Calculated properties

In experiments on SbI3 (R-3), the band gap is 2.3 eV. Within HSE06@PBE, rhombohedral SbI3 (space group R-3) is found to have a computed smallest direct gap of 2.587 eV. Zn4WO7 (space group F-43m) (-1% biaxial strain in the (111) plane) was studied in PBE, where its computed smallest direct gap equals 2.913 eV. YInO3 (space group R32) was studied in HSE06, where its computed smallest direct gap equals 4.393 eV. W4SSe7 (space group Pm) (+1.2% shear strain between [010] and [001]) was studied in HSE06@PBE, where its computed smallest direct gap equals 1.544 eV. Within PBEsol, a two-dimensional structure of ScSbI₆ is found to have a computed smallest direct gap of 2.228 eV. Within HSE06@PBE, ordered Sn₀.₇₅Si₀.₂₅O₂ (space group #65) (+2% uniaxial strain along [001]) is found to have a computed smallest direct gap of 2.585 eV. ordered Sn₀.₂₅Si₀.₇₅ (space group #115) (+5.4% shear strain between [100] and [001]) was studied in PBE (remark: doubtful: the gap is so narrow that the bands may be crossed or inverted), where its computed smallest direct gap equals 0.448 eV. Within PBE, lanthanum yttrium aluminum oxide (LaYAl₂O₆) (space group #155) (-1.6% uniaxial strain along [0001]) is found to have a computed smallest direct gap of 4.495 eV. In the lab, BN (hexagonal layered, P63/mmc) shows a smallest direct gap of 6.36 eV (film, 300 K, photocurrent excitation spectroscopy). h-BN (space group P63/mmc) (-0.75% biaxial strain in the (0001) plane) was studied in GW (G0W0 from PBE), where its computed smallest direct gap equals 5.193 eV. Within PBEsol, yttrium gallium nitride (YGa₅N₆) (space group #164) is found to have a computed smallest direct gap of 0.802 eV. Within HSE06@PBE, LuZrNO₂ (space group #51) is found to have a computed smallest direct gap of 2.191 eV. Within HSE06@PBE, SnSi₂O₆ (space group #5) (on the lattice of GeSi2O6) is found to have a computed smallest direct gap of 5.273 eV. ordered Cd₀.₅Zn₀.₅S (space group #156) was studied in SCAN, where its computed smallest direct gap equals 1.752 eV. Within HSE06, NaLiLa₂Sn₄O₁₂ (space group #6) is found to have a computed smallest direct gap of 3.853 eV. Within PBE0@PBE, β-K₂Hg₃Ge₂S₈ (+2.25% shear strain between [001] and [010]) is found to have a computed smallest direct gap of 3.722 eV. Experiment gives MgZnO2 (alloy, P63mc) a band gap of 4.5 eV (film). Within PBEsol+U, MgZnO2 (space group Pmn21) is found to have a computed smallest direct gap of 2.347 eV.